First-principles data

Calculations on La11TcTe11S6I (Cm, no. 8) with r²SCANh yield a mean atomic volume of 32.6 Å³/atom.

Experimentally, Li3N (P6/mmm) has a volume of 11.36 Å³/atom (diffraction). With HSE06, we obtain for Li3N (Pm-3m) a mean atomic volume of 14.2 Å³/atom.

Calculations on Ba2MgTeO6 (P-3m1, no. 164) with r²SCAN yield a mean atomic volume of 13.8 Å³/atom.

Calculations on W2C (Pnnm, no. 58) with r²SCAN yield a mean atomic volume of 12.4 Å³/atom.

Calculations on VMo7PdAu3 (C2/m, no. 12) with r²SCAN yield a mean atomic volume of 15.8 Å³/atom.

Calculations on BaTi4N4 (P-42m) with r²SCAN yield a mean atomic volume of 15.3 Å³/atom.

Calculations on Ti2TcFe (Fm-3m, no. 225) with r²SCAN yield a mean atomic volume of 13.9 Å³/atom.

With r²SCAN, we obtain for B2 RhAl (Pm-3m, no. 221) a mean atomic volume of 13.2 Å³/atom.

With HSE06, we obtain for PbMn13SeS13 (P1, no. 1) a mean atomic volume of 18.5 Å³/atom.

As measured, Ag (Fm-3m) has a volume of 17.06 Å³/atom (diffraction). With r²SCAN+rVV10, we obtain for body-centered cubic Ag a mean atomic volume of 17.1 Å³/atom.

With r²SCAN, we obtain for Cd3ZnO4 (Pmn21) a mean atomic volume of 15.0 Å³/atom.

Calculations on Y6BiTe7I7 (R32, no. 155) with r²SCAN+D4 yield a mean atomic volume of 40.8 Å³/atom.

Calculations on Ta14HgTe2Se2 (P-4m2, no. 115) with r²SCAN+rVV10 yield a mean atomic volume of 21.1 Å³/atom.

With r²SCAN, we obtain for Ca2Hg3CdO6 (P63/mcm, no. 193) a mean atomic volume of 17.0 Å³/atom.

Calculations on TlFe7Sc15GeS32 (Cm, no. 8) with r²SCAN yield a mean atomic volume of 21.0 Å³/atom.

Calculations on Fe7Be6Al (P4/mmm, no. 123) with r²SCAN yield a mean atomic volume of 10.0 Å³/atom.